Computed values

* Cu2CdGeTeS3 (Cm): HSE06 hybrid DFT calculated least direct gap 1.25 eV
* MnCo3Ga4 intermetallic (P4/mmm): r2SCAN meta-GGA density 8.70 g/cm³, energy above competing phases 39 meV/atom, cohesive energy 3.78 eV/atom, states at Fermi level 0.36 per eV per atom
* Ni2InSbO6 (R3): r2SCAN meta-GGA largest atomic moment 1.62 μB, magnetisation 0.00 T, lead of parallel spins over the best other order -35 meV per magnetic atom [measured: ordered moment 1.89 μB (for Ni, at 1.7 K, by neutron diffraction, on a powder)]
* ZrSbSe (Immm): r2SCAN+rVV10 energy of formation -1.10 eV per atom
* BeCdSi2P4 (I-4): r2SCAN+rVV10 net moment 0.00 μB per atom
* Ti3GaC (Cmcm), interstitial Li: r2SCAN meta-GGA binding energy of one added Li atom -2.82 eV, voltage for one added Li atom -2.82 V, volume that one added Li atom takes up 11.6 Å³, change of the cell's net moment with one Li atom added 0.00 μB
* Sc27(CN)N26 (I4mm): r2SCAN meta-GGA energy of formation -2.05 eV per atom
* nickel zinc phosphide (Ni2ZnP) (Pnma): r2SCAN meta-GGA energy of formation -0.39 eV per atom
* Ag2HgGeSe3S (Pmn21): r2SCAN+rVV10 bulk modulus 55 GPa
* Zr3Sn2 intermetallic (P4/mbm): r2SCAN meta-GGA volume 22.8 Å³ per atom
* barium scandium protactinium oxide (Ba2ScPaO6) (Fm-3m): r2SCAN meta-GGA energy of formation -3.64 eV per atom
* NaSmCoWO6 (P21): r2SCAN+rVV10 shear modulus 64 GPa, Young's modulus 169 GPa
* ZrIr2Zn intermetallic (Fm-3m): r2SCAN meta-GGA volume 15.6 Å³ per atom
* tetradymite Bi14Te13S8 (R-3), (0001) surface: r2SCAN+rVV10 surface energy 0.14 J/m²
* Ca2NiAl4Sn2 intermetallic (I4/mmm): r2SCAN meta-GGA bulk modulus 64 GPa
* Sr3AgSn3 intermetallic (C2/m), neutral Sn-site vacancy, Sn-rich: r2SCAN meta-GGA defect formation energy 1.61 eV
* BaPd4P2 (P42/mnm): r2SCAN meta-GGA net moment 0.00 μB per atom
* Zr3GeO8 (I-42m), no spin: r2SCAN meta-GGA density 5.96 g/cm³, cohesive energy 6.89 eV/atom
* KAu2Bi4 intermetallic (P42/mnm), (311) face: r2SCAN+rVV10 surface energy 0.51 J/m²
* KNF5 (11-1) (P-1): r2SCAN meta-GGA (remark: perhaps lowered by a distortion) surface energy 0.20 J/m²
* Ag2HgGeTe2S2 (C2): the Wannier-Mott model (on r2SCAN's masses and permittivity) (remark: by the Wannier-Mott model) calculated binding energy of the exciton that the optical gap counts 0.01 eV
* B1 HfC: r2SCAN meta-GGA energy of formation -1.08 eV per atom [measured: formation enthalpy -209.6 kJ/mol, or -1.086 eV/atom]
* Cu4Al4(TeO4)(SO4)7 (Cm), gap: own, wavelength: 589, thickness: 500: r2SCAN with independent particles and r2SCANh's gap, where absorption reaches 1 per μm photon energy at which absorption reaches 1 per μm 2.08 eV
* anilite (Cu7S4): r2SCAN meta-GGA shear modulus 18 GPa, Young's modulus 52 GPa